{"compound": "monoclinic LiCrGe₂O₆", "space_group": "No. 15", "method": "r2SCAN+U", "magnetic moment [μB per atom]": 0.30}
{"compound": "monoclinic Y₂VO₅ (yttrium vanadium oxide)", "space_group": "No. 15", "method": "r2SCAN+U", "magnetic moment [μB per atom]": 0.12}
{"compound": "L10-ordered MnGa", "method": "r2SCAN", "magnetic moment [μB per atom]": 0.00}
{"compound": "UFe4P12", "space_group": "Im-3", "method": "r2SCAN", "magnetic moment [μB per atom]": 0.12, "experimental value": "net moment = 0.0765 μB/atom (by high-field magnetisation)"}
{"compound": "orthorhombic Sr₄CoSbO₈", "space_group": "No. 65", "method": "r2SCAN+U", "magnetic moment [μB per atom]": 0.00}
{"compound": "orthorhombic EuB₄O₇", "space_group": "No. 31", "method": "r2SCAN", "magnetic moment [μB per atom]": 0.58}
{"compound": "Cr3MoSe8", "space_group": "Pm", "method": "r2SCAN+rVV10", "magnetic moment [μB per atom]": 0.00}
{"compound": "orthorhombic Bi₂CoO₃(SO₄)", "space_group": "No. 57", "method": "r2SCAN+U+rVV10", "magnetic moment [μB per atom]": 0.00}